Q: What does DD-r²SCANH give for monoclinic RbTlTeSe4 in Cm, monoclinic?
A: The calculated band gap is 1.54 eV.

Task: estimate the DFT-PBEsol result for monoclinic Bi2Se3 in P21/m, monoclinic (-1.5% biaxial strain in the (100) plane).
Answer: V/N 29.9 Å³/atom
In experiments on unstrained Bi2Se3 (R-3m), the volume is 28.38 Å³/atom (diffraction).

Task: estimate the vdW-DF3-opt1 result for KAlTe2 in C2.
Answer: effective mass of electrons 0.72 mₑ

Task: estimate the DFT-PBEsol result for triclinic Cd2Mg3ZnS6 in P1, triclinic (remark: without LO-TO splitting).
Answer: highest Γ-point phonon frequency 357 1/cm

Task: estimate the DFT-r2SCAN result for rhombohedral SrZnO2 in R-3m, rhombohedral (+2% biaxial strain in the (10-10) plane, other dimensions held) (remark: without LO-TO splitting).
Answer: highest Γ-point phonon frequency 737 1/cm

Q: What does DFT (LDA) give for AgBO2 in C2/m?
A: The V/N is 11.4 Å³/atom.

Task: estimate the DFT-r2SCAN result for tetragonal HfTi2Ga in P4/mmm, tetragonal.
Answer: V/N 17.3 Å³/atom

Q: What does DFT-PBEsol give for rhombohedral Cd2Mn3SSe4 in R3m, rhombohedral (remark: not the ground state; without LO-TO splitting)?
A: The highest Γ-point phonon frequency is 309 1/cm.

Task: estimate the DFT-PBEsol result for tetragonal Ti3MoRu2 in P4/mmm, tetragonal.
Answer: V/N 14.5 Å³/atom

Q: What does DFT-r2SCAN give for MnP-type PdSi (-1.2% biaxial strain in the (100) plane) (remark: without LO-TO splitting)?
A: The highest Γ-point phonon frequency is 385 1/cm.

Task: estimate the DFT (LDA) result for tetragonal ZnGa3 in I4/mmm, tetragonal.
Answer: density of states within about 0.2 eV of the Fermi energy 0.355 states/eV per atom and ⟨v_F⟩ 15.01 10⁵ m/s

Task: estimate the TPSS result for cubic Pd2In in Fd-3m, cubic.
Answer: ΔE_f -0.21 eV atom⁻¹
Experiment gives Pd2In (Pnma) a formation enthalpy of -181.2 kJ/mol (powder, 320 K, liquid-tin solution calorimetry).

Q: What does DFT-PBEsol give for trigonal MgAu3In2 in P-3m1, trigonal (remark: doubtful: it relaxed to a cell whose proportions differ from the given one's by over 8%)?
A: The lowest optical-branch frequency at the BZ center (negative for an imaginary mode) is 29.60 1/cm.

Q: What does DFT (LDA) give for CaRu2Ge2 in I4/mmm?
A: The density of states within about 0.2 eV of the Fermi energy is 0.478 states/eV per atom.

Q: What does DFT-HSE06 give for V2ZrN in Cmmm?
A: The density of states within about 0.2 eV of the Fermi energy is 0.608 states/eV per atom and the ⟨v_F⟩ is 3.106 10⁵ m/s.

Task: estimate the r²SCAN+D3(BJ) result for tetragonal MgO in P42/mnm, tetragonal.
Answer: ΔE_f -2.87 eV atom⁻¹
When MgO (Fm-3m) is measured, the formation enthalpy is -603 kJ/mol (from combustion enthalpy of the element).

Q: What does DFT-r2SCAN give for cubic AlRhPdZn in F-43m, cubic?
A: The ΔE_f is -0.80 eV atom⁻¹.

Q: What does GW (G₀W₀@HSE06) give for monoclinic NiC2N2SeS in Cm, monoclinic?
A: The calculated band gap is 3.86 eV.

Q: What does PET-OMat-S (machine-learned potential) give for tetragonal ZrScAg8 in P4/m, tetragonal?
A: The compression modulus is 99 GPa.

Q: What does MACE-MPA-0 (machine-learned potential) give for orthorhombic Mo2RuNi in Cmmm, orthorhombic?
A: The compression modulus is 251 GPa.

Task: estimate the DFT-PBEsol result for orthorhombic WAlSe4 in Cmmm, orthorhombic.
Answer: lowest optical-branch frequency at the BZ center (negative for an imaginary mode) -97.71 1/cm

Q: What does DD-RSH-CAM give for monoclinic CsRbMg3SiAs4 in P2, monoclinic (+1.5% shear strain between [010] and [100])?
A: The calculated band gap is 2.06 eV.

Task: estimate the DFT-r2SCAN result for Ba4SnGe3O12 in P1.
Answer: average high-frequency dielectric constant 3.169 and static refractive index n(0) averaged over directions 1.780

Q: What does DFT (LDA) give for tetragonal LaCoSi3 in I4mm, tetragonal?
A: The ΔE_f is -0.69 eV atom⁻¹.